MACE-MPA-0+D3(BJ) (machine-learned potential) gives SrGa$_4$O$_7$ (space group C2/c) (+1.6% uniaxial strain along [001]) a volume of 14.6 Å³ per atom. When unstrained SrGa4O7 (C2/c) is measured, the volume is 14.11 Å³/atom (diffraction).

r²SCAN gives La3Y3Bi3Te2Se (space group Cm) (at 2 GPa) a volume of 31.0 Å³ per atom.